First-principles data

Within r2SCAN+rVV10, Ba4GeTe2 (space group I-42d) is found to have a K0 of 29 GPa. Sn3O4F4 (space group P21/c) was studied in DFT (r2SCAN), where its r2SCAN electronic dielectric constant equals 3.14. Within hybrid DFT (HSE06), Y₇MoSi₈O₂₈ (space group P1) is found to have a calculated band gap Eg of 4.14 eV. When CdS (P63mc) is measured, the band gap is 2.58 eV (at 1.3 K). When CdS (wurtzite, P63mc) is measured, the band gap is 2.42 eV (at Γ). Within QSGW with the vertex, rock-salt cadmium sulfide is found to have a fundamental gap from vertex-corrected quasiparticle self-consistent GW of 1.58 eV and a smallest direct gap in vertex-corrected quasiparticle self-consistent GW of 2.89 eV. Within RPBE, TcGaAl (space group P3₂12) is found to have a RPBE-calculated carbon adsorption energy ΔE_C* of 2.05 eV. CsSc₁₂Hf₈B₄S₁₈ (space group Pmm2) was studied in r2SCAN+rVV10, where its heat of formation equals -1.83 eV per atom. As measured, MgZn3O4 (alloy, P63mc) has a band gap of 3.83 eV (film, optical absorption). Within hybrid DFT (HSE06), MgZn3O4 (space group Pmc21) is found to have a calculated smallest direct band-gap energy Eg,dir of 2.81 eV. Within DFT (r2SCAN), YThCu₆Be₄(202̄1) (space group P6/mmm) is found to have a surface energy per unit area of 1.72 J m-2. Within DFT (r2SCAN), W3B2C2 (space group P63/mmc) is found to have a K0 of 366 GPa. Within hybrid DFT (HSE06), Cd2Sn3O8 (space group P4332) is found to have a calculated band gap Eg of 3.13 eV. W₂MoTe₆ (space group Cmcm) was studied in the study of doping limits (r2SCAN+rVV10, against HSE06's band edges), where its E_pin(p-type) − E_VBM equals -0.96 eV and its E_CBM − E_pin for n-type doping equals -0.66 eV. Mg₄NiMn₂FeO₈ (space group I4/mmm) was studied in r2SCAN+U, where its maximum local magnetic moment equals 4.15 μ_B and its saturation magnetization equals 0.15 T. Within DFT (r2SCAN), Ni₃Al₂Si₃(103) (space group P4/nmm) (spin polarisation off) is found to have a surface energy per unit area of 1.64 J m-2. Ti₁₅S₂₈ (space group P3̄) was studied in r2SCAN+rVV10, where its K0 equals 50 GPa. Within hybrid DFT (HSE06), Li₁₁AuMo₆O₂₄ (space group P1) is found to have a magnetic moment of 0.00 μB/atom. Experiment gives NaScSi2O6 (C2/c) a volume of 11.38 Å³/atom (298 K, diffraction). NaScSi2O6 (space group C2/c) was studied in DFT (PBEsol), where its cell volume per atom equals 11.4 Å³ per atom. Within DFT (r2SCAN), an isolated Cu impurity in CsK₂ (space group Fd3̄m) is found to have a solution energy of Cu of 1.36 eV, a Cu solution enthalpy at saturation of 1.36 eV, a volume change per Cu solute atom of -101.6 Å3 and an enthalpy of solution at saturation relative to that from the pure element of 0.00 eV. NdNiGe₃ (space group I4mm) was studied in DFT (r2SCAN), where its heat of formation equals -0.57 eV per atom. CaNiAl₂(010) (space group Cmcm) (spin polarisation off) was studied in DFT (r2SCAN), where its surface energy per unit area equals 0.91 J m-2. Within DFT (r2SCAN), Rb₃LaIrO₆ (space group R3̄c) is found to have a magnetic moment of 0.00 μB/atom. Pd₂AlTe(001) (space group P4/nmm) was studied in DFT (r2SCAN), where its r2SCAN-calculated fluorine adsorption energy ΔE_F equals 0.94 eV. When Ag2Se (P212121) is measured, the density is 8 g/cm³ and the cohesive energy is 2.91 eV per atom (heats of formation). naumannite (silver selenide) was studied in DFT (r2SCAN), where its mass density equals 8.11 g/cm³, its E_hull (compound itself excluded from the hull) equals -60 meV/atom, its E_coh equals 2.89 eV per atom and its DOS at EF equals 0.02 per eV per atom. Within r2SCAN+rVV10, GdAg₁₆Cd₇InSn₇Te₁₆Se₁₆ (space group Cmm2) is found to have a mass density of 5.99 g/cm³, an E_hull (compound itself excluded from the hull) of 70 meV/atom and an E_coh of 3.07 eV per atom. Mn₅Ga₁₂(100) (space group Amm2) was studied in DFT (r2SCAN) (remark: perhaps lowered by a distortion), where its surface energy per unit area equals 1.10 J m-2.